Compound  Symmetry  System  Functional  Remark  Result  measured
Cd2Au  I4/mcm  -  AM05  -  cell volume per atom 20.3 Å³ per atom  -
triclinic NiV2O6  -  +2% uniaxial strain along [001]  BLYP  -  magnetic moment 0.22 μB/atom  -
LiGaBr4  Cmmm  on the lattice of LiAlBr4  PBE0  -  theoretical bandgap 3.13 eV  -
B1 ZrN  -  -  rSCAN  -  cell volume per atom 12.0 Å³ per atom  volume = 11.99 Å³/atom (diffraction)
ZrSi  P63/mmc  -0.8% biaxial strain in the (0001) plane  DFT-LDA  -  cell volume per atom 19.5 Å³ per atom  unstrained ZrSi (Cmcm): volume = 17.49 Å³/atom (diffraction)
VSn2Se6  P-3m1  -  PBE+D3(BJ)  -  average DOS within approximately ±0.2 eV of the Fermi level 0.365 states/eV per atom; spin polarisation of the electronic states near the Fermi level 69.03 %; maximum spin magnetic moment on a single atom 1.450 Bohr magnetons  -
Ga3PAs2  Imm2  on the lattice of Ga3PSb2  SevenNet-l3i5 (machine-learned potential)  without LO-TO splitting  top zone-centre optical mode 273 1/cm  -
CoFePdNi5  P4/mmm  -  DFT (PBEsol)  -  magnetic moment 1.05 μB/atom  -
MoWN2  Pmm2  -  PET-OMat-S (machine-learned potential)  -  G_VRH 133.5 GPa; VRH Young's modulus 355.7 GPa; ν (Hill average) 0.332; polycrystalline P-wave velocity 6.532 km s⁻¹; S-wave velocity of the polycrystalline material 3.275 km s⁻¹; Debye temperature from elastic constants 503.2 K  -
PdSeS  P2_1/c  -  rev-vdW-DF2  -  lowest zone-center optical phonon frequency (negative if imaginary) 17.85 1/cm  -
ordered Mg0.25Zn0.75O  Cc  -1% biaxial strain in the (001) plane  rigid-ion Morse (force field)  -  energy relative to the unstrained structure 1.033 meV per atom; mean biaxial stress (tension positive) -1.397 GPa  -
KLuSeTe  Pmm2  -  PW91  doubtful  mh* (harmonic average over directions) 0.882 m0  -
Pb2SeTe  P4mm  +1% uniaxial strain along [001], other dimensions held  DFT-LDA  -  energy relative to the unstrained structure 0.784 meV per atom; uniaxial tensile stress (negative in compression) 0.813 GPa  -
Cd3BiAs  Cmme  -  DFT (PBEsol)  -  average DOS within approximately ±0.2 eV of the Fermi level 0.345 states/eV per atom  -
ordered W0.5Mo0.5Se2  -  sheet  r2SCAN meta-GGA  -  theoretical direct gap Eg,dir 1.558 eV  -
ordered Mg0.5Zn0.5O  C2/m  -  DFT (PBEsol)  without LO-TO splitting  top zone-centre optical mode 534 1/cm  -